Computed values

AgNa3S2 in Ibam | hybrid DFT (HSE06) | calculated minimum direct energy gap: 3.56 eV | calculated band gap with SOC: 3.24 eV
Cu3RbS2 in C2/m | hybrid DFT (HSE06) | calculated minimum direct energy gap: 1.58 eV | calculated band gap with SOC: 1.54 eV
SrMgP3O2N5 in P21/c | hybrid DFT (HSE06) | calculated minimum direct energy gap: 5.62 eV | calculated band gap with SOC: 5.62 eV
PrVO4 in P21/c | hybrid DFT (HSE06) (remark: 4f levels left out) | calculated minimum direct energy gap: 5.18 eV [observed: PrVO4 (I41/amd): band gap 3.06 eV (optical absorption)]
La2NpPuN6 in P21/c | DFT (r2SCAN) | calculated minimum direct energy gap: 0.92 eV | calculated band gap with SOC: 0.52 eV
TaLaN2S in P4mm | hybrid DFT (HSE06) | calculated minimum direct energy gap: 1.62 eV | calculated band gap with SOC: 1.60 eV | calculated Eg^dir (with SOC): 1.60 eV
Sr3Ac2UP6 in C2/m | hybrid DFT (HSE06) | calculated minimum direct energy gap: 1.35 eV | calculated band gap with SOC: 1.15 eV | calculated Eg^dir (with SOC): 1.21 eV
KH2SeI in Pmma | hybrid DFT (HSE06) | calculated minimum direct energy gap: 4.68 eV | calculated band gap with SOC: 4.44 eV | calculated Eg^dir (with SOC): 4.44 eV
NpBiK2S4 in P2/m | hybrid DFT (HSE06) | calculated minimum direct energy gap: 1.77 eV
ScCmO3 in Pnma | DFT (r2SCAN) | calculated minimum direct energy gap: 4.01 eV
RbInBr2 in Pmmn | hybrid DFT (HSE06) | calculated minimum direct energy gap: 3.34 eV | calculated band gap with SOC: 3.23 eV
SmPmO2Cl2 in P4mm | hybrid DFT (HSE06) (remark: 4f levels left out) | calculated minimum direct energy gap: 6.16 eV
KCr5Se8 in C2/m | hybrid DFT (HSE06) | calculated minimum direct energy gap: 1.23 eV
C18H18BNO in P-1 | hybrid DFT (HSE06) | calculated minimum direct energy gap: 3.58 eV | calculated band gap with SOC: 3.58 eV
rubidium monogermanide (RbGe) in I41/acd | hybrid DFT (HSE06) | calculated minimum direct energy gap: 1.76 eV | calculated band gap with SOC: 1.48 eV
IrNaRb2H6 in Fm-3m | hybrid DFT (HSE06) | calculated minimum direct energy gap: 3.61 eV | calculated band gap with SOC: 3.17 eV | calculated Eg^dir (with SOC): 3.26 eV
CoCaPoO5 in C2/c | hybrid DFT (HSE06) | calculated minimum direct energy gap: 0.92 eV | calculated band gap with SOC: 0.88 eV
C26H36N2O10Zn in C2 | hybrid DFT (HSE06) | calculated minimum direct energy gap: 5.04 eV | calculated band gap with SOC: 5.02 eV
Sr2CaPbBr8 in P2/m | hybrid DFT (HSE06) | calculated minimum direct energy gap: 4.84 eV | calculated band gap with SOC: 3.84 eV | calculated Eg^dir (with SOC): 3.93 eV
Ag2SrS2 in I41/amd | DFT (r2SCAN) | calculated minimum direct energy gap: 2.49 eV
C5H9Al3FN2O12P3 in P-1 | r²SCAN+rVV10 | calculated minimum direct energy gap: 4.92 eV
C16H14Br2S2 in P1 | hybrid DFT (HSE06) | calculated minimum direct energy gap: 4.01 eV | calculated band gap with SOC: 4.01 eV
AlAsS4 in I-4 | hybrid DFT (HSE06) | calculated minimum direct energy gap: 3.01 eV | calculated band gap with SOC: 2.67 eV
Pd4Te3Br4 in P-1 | hybrid DFT (HSE06) | calculated minimum direct energy gap: 1.49 eV | calculated band gap with SOC: 1.33 eV | calculated Eg^dir (with SOC): 1.48 eV